formula, symmetry, system, theory, remark, result, lab value
TiPt4Al, Cmmm, +2% biaxial strain in the (001) plane, PBEsol, -, frequency of the lowest Γ-point optical mode (negative values denote imaginary frequencies) 54.98 cm⁻¹, -
Sr4N2HCl, R-3m, -, optB86b-vdW, doubtful: it includes the strain energy of another functional's geometry, formation energy per atom -1.22 eV per atom, -
Y2O2Se, P-3m1, +3.6% biaxial strain parallel to (0001), r2SCAN, -, "calculated direct gap E_g,dir 3.048 eV", -
MnPt3, Pm-3m, cell parameters taken from MnFe3, LDA, -, net magnetic moment μ 0.00 μB/atom, unstrained MnPt3 (Pm-3m): saturation moment per atom 1.01 μB
Ca2BiSbO6, R-3, -, MACE-MPA-0 (machine-learned potential), -, elastic stiffness coefficient c44 55.50 GPa; VRH Poisson's ratio 0.294; polycrystalline P-wave velocity 5.813 km/s; S-wave velocity of the polycrystalline material 3.139 km/s; elastic Debye temperature θ_D 427.7 K, -
KTlS5, Cm, cell parameters taken from RbTlS5, WC, -, "calculated direct gap E_g,dir 1.651 eV", -
Cd2HgSe2S, Cm, -, Stillinger-Weber (force field), -, elastic Debye temperature θ_D 237.5 K, -
Ga4As2BiP, I-4, -, PET-OMAD-S (machine-learned potential), -, G_Hill 33.81 GPa; polycrystalline Young's modulus (Hill) 85.17 GPa; highest Gamma-point phonon wavenumber of the calculated cell 321.1 cm⁻¹; enthalpy of mixing ΔH_mix from the I-42d end members Ga2AsBi and Ga2AsP 30.64 meV/atom; VRH Poisson's ratio 0.259; polycrystalline P-wave velocity 4.233 km/s, -
RhCu5, P4/mmm, -, LDA, -, density of states N(E) averaged over approximately E_F ± 0.2 eV 0.633 states/eV per atom, -
Cr4Ru, I4/m, -1% biaxial strain in the (001) plane, MS-PBEl, -, volume per atom 11.6 Å³ per atom, -
LaN, P63/mmc, -, AM05, -, "calculated direct gap E_g,dir 0.254 eV", -
YScCu2O4, P-3m1, -, MACE-MPA-0+D3(BJ) (machine-learned potential), without LO-TO splitting, ω_max(Γ) 732 cm⁻¹, -